First-principles data

Q: What does DFT-r2SCAN give for L12 TaCo3?
A: The largest atomic moment is 0.84 μB, the magnetisation is 0.45 T, the size of the spin polarisation at Fermi level is 92 % and the lead of parallel spins over the best other order is 25 meV per magnetic atom.

Q: What does AFQMC on cohesion (against r²SCAN+rVV10) give for MgGa2Se2S2 in R-3m?
A: The correction by AFQMC to the cohesive energy is -0.07 eV per atom.

Q: What does r²SCAN+rVV10 give for beta-BaZn2As2 in I4/mmm?
A: The bulk modulus is 58 GPa.

Q: What does DFT-r2SCAN give for Sc2SCl2 in C2/m?
A: The formation energy is -2.22 eV/atom.

Task: estimate the a photovoltaic cell's simulation (drift-diffusion, with HSE06's gap and AMSET on r²SCAN's bands) result for chalcopyrite ZnSiAs2.
Answer: cell efficiency under the lamp 14.03 %, fill factor under the lamp 76 %, short-circuit current per watt under the lamp 256 mA/W and open-circuit voltage under the lamp 0.72 V

Task: estimate the DFT-r2SCAN result for vanadium molybdenum oxide (V3MoO6) in R32 (remark: the magnetic order is undecided).
Answer: largest atomic moment 1.51 μB and magnetisation 0.45 T

Q: What does r²SCAN+U give for cesium iron fluoride (Cs3Fe2F9) in P63/mmc?
A: The calculated least direct gap is 3.97 eV.

Q: What does DFT-HSE06 give for Cs2Ba2O3 in R-3m?
A: The calculated band gap is 2.43 eV.

Task: estimate the r²SCAN+U result for NiSeO4 in Cmcm.
Answer: bulk modulus 83 GPa

Task: estimate the r²SCAN+U result for strontium molybdenum fluoride (SrMoF6) in C2/m (remark: the magnetic order is undecided).
Answer: magnetic moment 0.00 μB/atom

Task: estimate the DFT-r2SCAN result for Sr2TeF2 in P-3m1.
Answer: calculated band gap 2.08 eV

Task: estimate the DFT-r2SCAN result for the (110) facet of Mn-Fe-Al compound Mn3FeAl4 in I4/mmm.
Answer: surface energy 1.81 J/m2

Task: estimate the DFT-r2SCAN result for the (411) facet of Fe-Co compound FeCo8 in I4/mmm.
Answer: surface energy 2.64 J/m2

Task: estimate the DFT-r2SCAN result for alpha-TeO2.
Answer: formation energy -1.06 eV/atom
When it is measured, the formation enthalpy is -77.58 kcal/mol (291 K).

Q: What does derived from r²SCAN and from diffusion Monte Carlo on cohesion (with LDA's fixed nodes) give for kotoite-type Mg3(BO3)2?
A: The cohesive energy per volume by diffusion Monte Carlo is 0.644 eV/Å³.

Q: What does derived from the RPA on the spins' coupling (on r²SCAN+U's orbitals) give for yttrium manganese iron oxide (YMnFeO5) in Pbam?
A: The lead of the best antiparallel order over parallel spins by the RPA is 61 meV per magnetic atom.

Task: estimate the DFT-r2SCAN result for the (01-11) facet of Cr-Ga compound Cr5Ga in P-3m1.
Answer: work function 3.82 eV

Task: estimate the r²SCAN+rVV10 result for Ac2MnO5 in Pnma.
Answer: magnetic moment 0.00 μB/atom

Q: What does DFT-r2SCAN give for the (001) surface of Rb2Ba2O3 in C2/m?
A: The ionization potential is 1.74 eV.

Q: What does derived from r²SCAN and from the RPA on the volume (on r²SCAN's orbitals) give for kyawthuite (BiSbO4)?
A: The shrinkage by the RPA is 1.3 %.

Q: What does DFT-PBEsol give for β-MnO2 in P42/mnm?
A: The volume is 9.0 Å³/atom.
Experiment gives MnO2 (P42/mnm) a volume of 9.30 Å³/atom (diffraction).

Q: What does r²SCAN+rVV10 give for Cd2Sn2As3P in C2?
A: The volume is 27.2 Å³/atom.

Task: estimate the DFT-r2SCAN result for Y2BC2 in I4/mmm.
Answer: volume 14.5 Å³/atom

Q: What does PBEsol+DMFT at 600 K with a fixed double counting give for the Cr-In compound CrIn4 in Im-3m?
A: The magnetic ions' share of the states at the poorer edge of the gap by DMFT, taken as 0 if there is no gap or a wide band sets it is 0.00 %.